Crystal & Symmetry & System & lab value & Functional & Remark & Result \\
\hline
PbZn₄Te₅ & No. 166 & - & - & DFT-HSE06 & doubtful: it includes the strain energy of another functional's geometry & formation enthalpy -0.30 eV/atom \\
ZnPbSeTe & No. 9 & - & - & DFT-PBEsol & - & average distance from the Pb site to its 4 nearest neighbors 3.062 Å \\
K2Ti4O9 & C2/m & at 12 GPa & - & r2SCAN+D3(BJ) & doubtful & m_e* 2.43 m_e \\
C26H28N4O2 & P21/c & at 1 GPa & C26H28N4O2 (P21/c) at ambient pressure: volume 9.32 Å³/atom (243 K, diffraction) & rVV10 & - & cell volume per atom 8.3 Å^3/atom \\
GeClF₃ & No. 36 & P = 3 GPa & - & HSE06+D3 & doubtful & directionally averaged hole effective mass (harmonic mean) 3.483 m_e \\
Hg₃Cd₃SSe₅ & No. 156 & - & - & Stillinger-Weber (force field) & - & bulk elastic modulus 55 GPa \\
Mo₄Ta₃Nb₂ & No. 164 & - & - & DFT-PBEsol & - & cell volume per atom 16.4 Å^3/atom \\
ScKSSe & No. 160 & - & - & MS2 & - & cell volume per atom 24.4 Å^3/atom \\
Ru₃Mo₂Co & No. 187 & fixed WMo₂Ru₃ cell & - & TASK & - & total magnetic moment per atom 0.40 μB/atom \\
GaB5N3As3 & Cm & - & - & DFT-r2SCAN & - & As-site bond distance averaged over the first neighbor shell 2.204 Å \\
Si4C3Ge & Pm & - & - & DFT-PBEsol & - & DOS within ~0.2 eV of E_F 0.134 states/eV per atom \\
PdTiSi₂ & No. 123 & - & - & WC & - & DOS within ~0.2 eV of E_F 0.472 states/eV per atom; average v_F 4.402 10⁵ m/s \\
Ru₄WTi₅ & No. 123 & P = 8 GPa & - & DFT-r2SCAN & - & lattice parameter a 3.044 Å; cell length c 15.41 Å; calculated density 9.623 g cm⁻³; avg. NN distance r_NN 2.636 Å; shortest bond length from W to its first coordination sphere 2.695 Å; maximum distance from W to its first-shell neighbors 3.165 Å \\
AuCdF₅ & No. 2 & biaxial ε_∥ = -1.5%, (001) plane & - & DFT-HSE06 & - & maximum distance from Au to its first-shell neighbors 1.923 Å \\
Mn₅B₂ & No. 15 & - & - & DFT (LDA) & doubtful & total magnetic moment per atom 0.29 μB/atom \\
C₅H₁₄ClN₃ & No. 14 & P = 2 GPa & - & HSE06+D3 & - & maximum distance from Cl to its first-shell neighbors 2.279 Å; volume change -10.76 % \\
Ag₃Au₂ & No. 166 & - & - & SevenNet-l3i5 (machine-learned potential) & - & bulk elastic modulus 114 GPa \\
rhenium triboride & No. 166 & - & - & DFT-PBEsol & - & DOS within ~0.2 eV of E_F 0.332 states/eV per atom \\
RbScS2 & P63/mmc & - & - & LMBJ & - & m_e* 0.96 m_e \\
IrNa₂Br₆ & No. 225 & - & - & HSE12s & - & calculated E_g 0.00 eV \\
Pt₂TaSe₄STe & No. 8 & - & - & DFT-r2SCAN & - & DOS within ~0.2 eV of E_F 0.413 states/eV per atom \\
ZnPbSe₂ & No. 12 & - & - & DFT (LDA) & - & calculated direct band gap 0.726 eV \\
Co₂NbTi₃ & No. 123 & - & - & PET-OMat-S (machine-learned potential) & - & lowest zone-center optical phonon frequency (negative if imaginary) 95.13 cm⁻¹ \\
AuCa₂Ge₂ & No. 12 & - & - & MACE-MPA-0 (machine-learned potential) & - & formation enthalpy -0.69 eV/atom \\